Calculations on Li4Mg2PbSn (R-3m) (-3% uniaxial strain along [0001]) with r²SCAN yield a near-Fermi-level density of states (DOS, window half-width ≈ 0.2 eV) of 0.196 states/eV per atom, a strain energy of 5.884 meV/atom and an axial stress under uniaxial loading (tensile positive) of -3.385 GPa.
With PBEsol, we obtain for HfSiTa (Ima2) (on the lattice of HfWSi) an avg. NN distance r_NN of 2.598 Å and a ⟨d⟩ from the Ta site to its 4 NNs of 2.630 Å.
With MACE-MPA-0 (machine-learned potential), we obtain for OSTi2 (Imm2) (-1% uniaxial strain along [100]) a strain energy of 0.933 meV/atom and an axial stress under uniaxial loading (tensile positive) of -2.225 GPa.
With PBE, we obtain for La2LuO6Y (P3m1) (at 1.5 GPa) a calculated electronic band gap of 3.46 eV.
With SevenNet-0 (machine-learned potential), we obtain for Ba4HfNb2O12Zr (P4/mmm) a polycrystalline shear modulus in the Voigt-Reuss-Hill approximation of 75.75 GPa and a Hill-averaged Young's modulus of 195.1 GPa.
With r²SCAN, we obtain for Ge2SSe3 (C2) (+1.2% biaxial strain in the (001) plane) (remark: doubtful) a hole eff. mass (directional harmonic avg.) of 0.575 mₑ.
With GLLB-SC, we obtain for Cs2LiBiBr6 (Fm-3m) (+0.5% uniaxial strain along [111]) a hole eff. mass (directional harmonic avg.) of 1.565 mₑ.
With PBEsol, we obtain for Mg2HgZn2O5 (R3m) (remark: doubtful: the gap is so narrow that the bands may be crossed or inverted) a calculated electronic band gap of 0.06 eV.
With PBEsol, we obtain for rock-salt CdS (Fm-3m) a bulk modulus B_0 of 85 GPa. When CdS (P63mc) is measured, the bulk modulus is 61.5 GPa.
With PBE, we obtain for CdO7PbSi2 (C2) an electron band mass of 0.36 mₑ.
With HSE03, we obtain for Cl4INa5 (P4/mmm) a calculated electronic band gap of 3.61 eV.
With PBE, we obtain for B2 RhAl (Pm-3m) (at 12 GPa) a near-Fermi-level density of states (DOS, window half-width ≈ 0.2 eV) of 0.254 states/eV per atom and an average v_F of 5.957 10⁵ m/s.
Calculations on GaAlN2 (Cm) with PBEsol yield a calculated electronic band gap of 2.89 eV.
With PET-OMat-S (machine-learned potential), we obtain for Al6BaZr (P4/mmm) a C44 of 43.19 GPa.
With PBE, we obtain for Br6PRb3 (Fm-3m) an electron band mass of 0.51 mₑ.
Calculations on AgGaMnPt (F-43m) with r2SCAN+rVV10 (remark: doubtful: it includes the strain energy of another functional's geometry) yield an enthalpy of formation of -0.38 eV per atom.
Calculations on CSiV2 (R-3m) with PBE yield an enthalpy of formation of -0.46 eV per atom.
Calculations on O3RuTi (R3c) (+1% uniaxial strain along [0001]) with MACE-MPA-0 (machine-learned potential) yield a strain energy of 0.492 meV/atom and an axial stress under uniaxial loading (tensile positive) of 1.456 GPa.
Calculations on K4ZnP2 (R-3m) with PBE (remark: doubtful) yield a hole eff. mass (directional harmonic avg.) of 2.516 mₑ.
With LDA, we obtain for S2Ti (P-3m1) a near-Fermi-level density of states (DOS, window half-width ≈ 0.2 eV) of 0.214 states/eV per atom and an average v_F of 3.921 10⁵ m/s.
Calculations on FeZnAsCl (Cm) (-2.4% biaxial strain in the (001) plane) with PBE+D3(BJ) yield an atomic volume of 21.7 A^3/atom.
With PBE0, we obtain for Cu2GaO4Sc (P-3m1) (on the lattice of ScCu2InO4) a calculated electronic band gap of 2.40 eV.
With LDA, we obtain for CoPd3 (P-6m2) (at 2 GPa) a DOS at E_F of 1.346 states/eV per atom, a spin polarization P close to the Fermi level of -29.80 % and a highest spin moment of any atom of 1.908 μ_B. In the lab, CoPd3 (alloy, Fm-3m) at ambient pressure shows an ordered moment of 2 μB (for Co, neutron diffuse scattering).
Calculations on Ba2Hf3O9Sr (Cmmm) with PBEsol (remark: doubtful) yield a hole eff. mass (directional harmonic avg.) of 1.206 mₑ.